Computed values

We ran r²SCAN on a thin film exposing the (001) face of Mg₂ZnO₃ (about 13 Å thick ({100} on the underlying cubic axes), with Cd for the outermost Zn) and found that its electron affinity is 2.34 eV.
We ran LDA on a neutral H interstitial in AlB2-type BaGa2 in P6/mmm (24-atom cell) and found that its density of states within about 0.4 eV of the Fermi level is 0.584 states/eV per atom.
When the Bi_Hf defect in ScHfN₂ in P4/mmm, tetragonal (1 in 8) is calculated with PBEsol, the substitution energy is 7.41 eV.
When the (101̄0) Ti₃Cu₄Si₂ surface in P6̄2m, hexagonal (20.9 Å film) is calculated with vdW-DF3-opt2, the density of states within about 0.2 eV of the Fermi level is 0.557 states/eV per atom.
We ran HSE06 on Hf₂Ta₃Nb₃C₈ in C2/m, monoclinic and found that its density of states within about 0.4 eV of the Fermi level is 0.268 states/eV per atom.
We ran r²SCAN+D4 on the neutral Va_Zn defect (next to 2 Se and 2 Te) in Cd₄Zn₂Se₅Te in Cm, monoclinic (36-atom cell) (remark: doubtful: the moment doesn't fit the electron count, so bands are partly filled on this k-mesh) and found that its theoretical widest gap near the Fermi level is 0.974 eV and its theoretical gap between filled and empty levels is 0.000 eV.
We ran SOGGA on SrMgZn₂Ge₂ in P3̄m1, trigonal and found that its density of states within about 0.4 eV of the Fermi level is 0.209 states/eV per atom.
When Ti₆MoCu in I4/mmm, tetragonal is calculated with PBEsol, the volume is 15.6 Å³ per atom.
When the neutral Va_Ti defect (site 2 of 3) in Ti₅N₂ in P1̄, triclinic (28-atom cell, N-rich) is calculated with LDA (remark: doubtful: it includes the strain energy of another functional's geometry), the defect formation energy is 1.95 eV.
We ran TM on the Hf_Y defect in YAG (YAG) in Ia3̄d, cubic (1 in 12) (remark: doubtful: it includes the strain energy of another functional's geometry) and found that its substitution energy is 2.43 eV.
When Sr3Fe2O4Cl2 (I4/mmm) is measured, the ordered moment is 2.82 μB (for Fe). We ran r²SCAN on Sr₃Fe₂O₄Cl₂ in I4/mmm, tetragonal and found that its density of states within about 0.4 eV of the Fermi level is 0.239 states/eV per atom, its spin polarisation near the Fermi level is -70.44 % and its largest spin moment on one atom is 3.488 μB.
We ran PBEsol+D3 on RbKZn2P2 in P-3m1 and found that its hole mass (harmonic mean over directions) is 0.177 m_e.